First-principles data

| Formula | Symmetry | Method | Volume per atom [A^3/atom] | experiment |
|---|---|---|---|---|
| Sr3Er2O6 | R-3c | HSE06 hybrid DFT | 15.7 | - |
| Sc5FeGe2 | Cmcm | DFT (PBEsol) | 18.8 | - |
| CuGaSnS4 | I-4 | r2SCAN meta-GGA | 22.0 | - |
| antifluorite Li2Te | - | r²SCAN+rVV10 | 22.7 | volume 22.93 Å³/atom (diffraction) |
| Rb2Pd | Fm-3m | DFT (PBE) | 46.4 | - |
| CrV3O6 | R3 | r²SCAN+U | 10.1 | - |
| RbTcCl5 | C2/c | r²SCAN+rVV10 | 27.8 | - |
| TiCoH5 | P4/mmm | r2SCAN meta-GGA | 5.7 | - |
| PbZnF6 | R-3 | r2SCAN meta-GGA | 13.8 | volume 13.86 Å³/atom (diffraction) |
| Nb2RuPdSn2 | I-42d | DFT (PBE) | 20.1 | - |
| LiCuGe | Amm2 | r2SCAN meta-GGA | 13.9 | - |
| MnNpF6 | P21/m | r2SCAN meta-GGA | 12.1 | - |
| HoPt2Ge | Pnma | DFT (PBE) | 18.4 | - |
| Mg2AlTaN4 | P2/c | r2SCAN meta-GGA | 9.9 | - |
| TaRuB | P-62m | r2SCAN meta-GGA | 12.2 | - |
| Cs2Au3S2Cl | R-3m | DFT (PBE) | 35.7 | - |